Computed values

LDA (VWN) gives 2H-WTe2 [P63/mmc, no. 194] (+1.5% uniaxial strain along [1-100]) a calculated smallest valence-to-conduction band gap at the same k-point of 0.843 eV.
rVV10 gives Ru11Mo [R32, no. 155] (+1% uniaxial strain along [1-100]) a density of states N(E) averaged over approximately E_F ± 0.4 eV of 0.913 states/eV per atom.
PBE gives a sheet of Hf3S5Te (+1.5% biaxial strain in its plane) a total energy per atom referenced to zero strain of 4.222 meV atom⁻¹ and a mean in-plane 2D stress (positive = tensile) of 1.225 N/m.
r2SCAN+SOC predicts that Sc4IrCuZn2 [R-3m] (remark: doubtful: it includes the strain energy of another functional's geometry) has a formation energy from the elements of -0.59 eV per atom.
HSE06@PBE predicts that Sn3GeO8 [C2/m] (-1.5% biaxial strain in the (001) plane) has a calculated electronic band gap of 2.91 eV.
PW91 predicts that Mg3Lu [Pm-3m] has a calculated electronic band gap of 0.00 eV.
LAK predicts that ordered Al0.75Ga0.25N [Pm-3m, no. 221] (+0.75% biaxial strain in the (001) plane) has a calculated smallest valence-to-conduction band gap at the same k-point of 3.010 eV. Measurements on Al0.75Ga0.25N (alloy, wurtzite, P63mc) find a band gap of 5.25 eV (film, 300 K, deep-UV photoluminescence).
LDA gives a sheet of PbI2 (remark: without LO-TO splitting) a highest phonon wavenumber at q = 0 (without LO–TO splitting) of 132 1/cm.
PBEsol predicts that Pd4Pt [R-3m, no. 166] has an a of 2.743 angstrom, a lattice parameter c of 33.68 angstrom, a crystal density of 14.09 g/cm^3, a mean distance to the closest neighbouring atom of 2.739 angstrom, a shortest bond length from Pd to its first coordination sphere of 2.738 angstrom and a longest center-to-vertex distance in the Pd coordination polyhedron of 2.761 angstrom.
PBEsol predicts that GeSiCSn [R3m, no. 160] (-2% uniaxial strain along [0001]) has a ⟨ε_⊥⟩ of 0.344 %.
rev-vdW-DF2 predicts that InBN2 [R32] (at 12 GPa) has an a of 5.060 angstrom, a lattice parameter c of 17.96 angstrom, a crystal density of 5.768 g/cm^3, a mean distance to the closest neighbouring atom of 1.609 angstrom, a shortest bond length from N to its first coordination sphere of 1.403 angstrom and a longest center-to-vertex distance in the N coordination polyhedron of 1.528 angstrom.
r2SCAN gives ordered GeS0.25Se0.5Te0.25 [Pm, no. 6] (remark: doubtful: it includes the strain energy of another functional's geometry) a formation energy from the elements of -0.14 eV per atom.